DFT results

An ultrathin sheet of InGaTe$_2$ (indium gallium telluride) (bilayer, 180° twist, Te on top of Te) was studied in PBE+D3(BJ), where its interlayer binding energy of the bilayer equals 0.183 J m⁻².

Within WC, tetragonal MnFeNi$_2$ intermetallic (space group I4/mmm, no. 139) is found to have a magnetic moment per atom of 1.80 μB per atom.

Within MS2, orthorhombic AlAsGaInP$_2$ (space group Pmm2, no. 25) (1/1 superlattice) is found to have a calculated E$_g$ of 1.68 eV.

An ultrathin sheet of CuI (copper iodide) was studied in HSE03, where its E$_{vac}$ − E$_{CBM}$ equals 2.33 eV.

As measured, Ti2Ga (P63/mmc) has a formation enthalpy of -117 kJ/mol (give or take 0.015, by high-temperature direct synthesis calorimetry). hexagonal Ti$_2$Ga intermetallic (space group P6$_3$/mmc, no. 194) was studied in MACE-MPA-0 (machine-learned potential), where its enthalpy of formation equals -0.42 eV per atom.

An ultrathin sheet of Tl$_2$O (thallium oxide) (bilayer, 180° twist, Tl on top of Tl) was studied in r2SCAN meta-GGA, where its interlayer binding energy of the bilayer equals 0.059 J m⁻².

Within r2SCAN meta-GGA, tetragonal SrCaFe$_2$O$_4$ (strontium calcium iron oxide) (space group P4/mmm, no. 123) (1/1 superlattice) is found to have a magnetic moment per atom of 0.87 μB per atom.

tetragonal In$_3$GaAl$_2$As$_6$ (indium gallium aluminum arsenide) (space group P$\bar{4}$m2, no. 115) was studied in WC (remark: doubtful: it includes the strain energy of another functional's geometry), where its enthalpy of formation equals -0.29 eV per atom.

Within DFT (PBEsol), orthorhombic Cu$_4$CoNiSn$_2$ intermetallic (space group Amm2, no. 38) (1/1 superlattice) (remark: doubtful: it includes the strain energy of another functional's geometry) is found to have an enthalpy of formation of -0.03 eV per atom.

Within HSEsol, Sr2MnWO6 (space group Fm-3m) (remark: doubtful: the step to a band edge, which was taken from another method's bands, may not hold here) is found to have a calculated E$_g$ of 0.32 eV.

Experiment gives CsF3Pb (Pm-3m) a = 4.803 Å (298 K, neutron powder diffraction) and a density of 6 g/cm³. cubic CsF$_3$Pb (space group Pm$\bar{3}$m, no. 221) was studied in DFT (PBE), where its unit cell dimension a equals 4.900 Å, its theoretical density equals 5.603 g cm⁻³, its average nearest-neighbour interatomic distance equals 2.653 Å and its average distance from Pb to its 6 nearest neighbors equals 2.450 Å.

Within PBE+D3(BJ), tetragonal AlBSb$_2$ (space group P$\bar{4}$m2, no. 115) is found to have an enthalpy of formation of 0.32 eV per atom.

Within r2SCAN meta-GGA, monoclinic Pd$_4$SnPbGe$_2$ (palladium tin lead germanide) (space group Pm, no. 6) (1/1 superlattice) is found to have a mean density of states in a window of roughly ±0.4 eV centred on E$_F$ of 0.281 states/eV per atom.

InAlPSb (space group P3m1) was studied in SevenNet-0 (machine-learned potential), where its enthalpy of formation equals -0.23 eV per atom.

A sheet of CoCl2 (two layers, turned 180°, Cl over a deeper Cl) was studied in DFT (PBEsol), where its max. atomic spin moment m$_s$ equals 2.442 μ_B.

hexagonal LuSc intermetallic (space group P$\bar{6}$m2, no. 187) was studied in DFT (PBEsol), where its average nearest-neighbour interatomic distance equals 3.259 Å, its unit cell dimension a equals 3.377 Å, its c lattice constant equals 5.222 Å and its average distance from Lu to its 12 nearest neighbors equals 3.318 Å.